DFT results

Within DFT (LDA), the (11-20) surface of rhombohedral YTaC2 (R-3m) (slab thickness = 9.7 Å) is found to have a work function φ of 3.49 eV.

Within GLLB-SC, monoclinic SnGeSSe (Pm) is found to have a calculated energy gap of 1.29 eV.

Al5Ga3PAs7 (Cm) was studied in HSE06@PBE, where its calculated energy gap equals 1.98 eV.

Within PBE+D4, the (110) surface of tetragonal SrCaSbI (P4/mmm) (slab thickness = 6.6 Å) is found to have an EA of 3.05 eV.

Within DFT-PBEsol, the (100) surface of orthorhombic SnSi3 (Pmma) (4.0-Å-thick slab passivated with hydrogen) is found to have a VBM depth below vacuum of 5.03 eV.

Zr substituting for Nb in A15 Nb3Pt (Pm-3n) (1 in 24) was studied in DFT-PBE, where its N(E) within ~0.4 eV of EF equals 1.006 states/eV per atom.

Ge substituting for Si (site 1 of 2) in PtPdSi2 (P21/m) (under -3% of biaxial strain in the (010) plane (on the ordered crystal's own axes), 1 in 16) was studied in DFT-PBEsol, where its energy of substitution equals 0.41 eV.

The neutral Li interstitial in open-framework Si (Si24) (Cmcm) (36-atom cell, μi = μi(pure element)) was studied in optB86b-vdW (remark: doubtful: it includes the strain energy of another functional's geometry), where its defect formation energy equals -0.31 eV.

The (010) surface of Ge2STe (Cm) (10.0 Å film) was studied in TPSS (remark: doubtful: it includes the strain energy of another functional's geometry), where its E_surf equals 0.25 J m-2.

Ge substituting for Ga in GaSb (P3m1) (1 in 18) was studied in DFT-PBEsol, where its calculated highest occupied to lowest unoccupied eigenvalue gap equals 0.000 eV.

Within r²SCAN+D3(BJ), trigonal Ti2ZrS6 (P-3m1) is found to have a calculated largest energy gap near the Fermi level of 0.396 eV and a calculated highest occupied to lowest unoccupied eigenvalue gap of 0.396 eV.

Y2ZnHg (Fm-3m) was studied in SCAN (remark: doubtful: it includes the strain energy of another functional's geometry), where its heat of formation equals -0.62 eV/atom.

A neutral Hf-on-Zr antisite defect (next to 3 C and 3 N) in trigonal HfZr2CN2 (P3m1) (24-site supercell) was studied in DFT-PBEsol, where its N(E) within ~0.4 eV of EF equals 0.292 states/eV per atom.

Within DFT-PBEsol, a substitutional Br impurity at the Se site (9-fold site) in tetragonal NaLiCu2Se2 (P4mm) (doped with 25% bromine) is found to have an average of the 9 shortest interatomic distances from the doping site of 3.297 Å and a volume change per atom of 18.59 %.

Within DFT (LDA), Hf3TiSe8 (C2/m) is found to have a N(E) within ~0.4 eV of EF of 0.217 states/eV per atom.

orthorhombic CoPt2Si6 (Immm) was studied in DFT-PBE, where its heat of formation equals -0.41 eV/atom.

The (010) surface of orthorhombic TiTa (Cmmm) (slab thickness = 4.6 Å) was studied in DFT-PBE, where its calculated energy gap equals 0.00 eV.

Within DFT-PBE, an isolated sheet of ZrS2 is found to have an EA of 5.28 eV.

Hf substituting for Zr in ZrTiSi4 (F222) (1 in 6) was studied in DFT-PBEsol, where its energy of substitution equals 0.10 eV.

orthorhombic ScPdSb (Imm2) (ε_biaxial = +0.75%, strain plane (110) in the ordered-cell basis) was studied in revTPSS, where its calculated highest occupied to lowest unoccupied eigenvalue gap equals 0.139 eV.

Within DFT (LDA), the (10-10) surface of MgZnO2 (R-3m) (5.2 Å film) (remark: doubtful: it includes the strain energy of another functional's geometry) is found to have an E_surf of 1.98 J m-2.

A substitutional O impurity at the As site (next to 4 Al) in trigonal GaAlAsSb (P3m1) (doped with 25% oxygen) was studied in LAK, where its net μ_spin per cell equals 0.959 μB and its largest atomic spin magnetic moment equals 0.175 μB.

Within DFT-PBEsol, As substituting for O (site 3 of 3) in Sn3GeO8 (Immm) (1 in 16) is found to have a calculated largest energy gap near the Fermi level of 0.271 eV and a calculated highest occupied to lowest unoccupied eigenvalue gap of 0.000 eV.

Within DFT-PBEsol, rhombohedral AgTaO3 (R-3c) is found to have a length of lattice vector a of 5.481 Å, a unit cell dimension c of 13.81 Å, a density of 9.345 g/cm^3, an average nearest-neighbor distance ⟨dNN⟩ of 2.067 Å and a separation of the closest pair of atoms of 1.991 Å. As measured, AgTaO3 (perovskite type) has a density of 9.244 g/cm³ (X-ray cell volume).

The (010) surface of ScCoSi (Pnma) (4.0 Å film) was studied in DFT-r2SCAN, where its work function φ equals 3.36 eV.

The (001) surface of MoPt2-type VNi2 (slab thickness = 15.0 Å) was studied in DFT-PBEsol, where its work function φ equals 5.00 eV.

The (110) surface of L10 AuCu (slab thickness = 10.1 Å) was studied in DFT (LDA) (remark: doubtful: it includes the strain energy of another functional's geometry), where its E_surf equals 1.61 J m-2.

The (100) surface of orthorhombic Ga3Al2As5 (Imm2) (slab thickness = 6.1 Å) was studied in PBE0@PBE, where its calculated Eg (direct) equals 1.827 eV. As measured, Al0.40Ga0.60As (alloy, F-43m) has a band gap of 1.92 eV (film, 296 K, band-edge photoluminescence peak energy, composition by AES).

Within DFT-PBEsol, periclase (MgO) is found to have a V/N of 9.3 A^3/atom. When it is measured, the volume is 9.44 Å³/atom (diffraction).

rhombohedral Li2AgIn2 (R3m) was studied in PET-MAD-S 1.6 (machine-learned potential) (remark: doubtful: the cell and its end members may not have kept one structure), where its Li3In2–Ag3In2 mixing energy (R-3m endmembers as reference) equals -34.52 meV atom⁻¹.

The (11-20) surface of CdZn2O3 (P3m1) (6.7 Å film) was studied in PBEsol+D3, where its EA equals 4.69 eV.

A neutral Cl interstitial in mixed-valence perovskite CsAuCl3 (30-atom cell, μi = μi(pure element)) was studied in PBE+D3 (remark: doubtful: it includes the strain energy of another functional's geometry), where its defect formation energy equals 1.05 eV.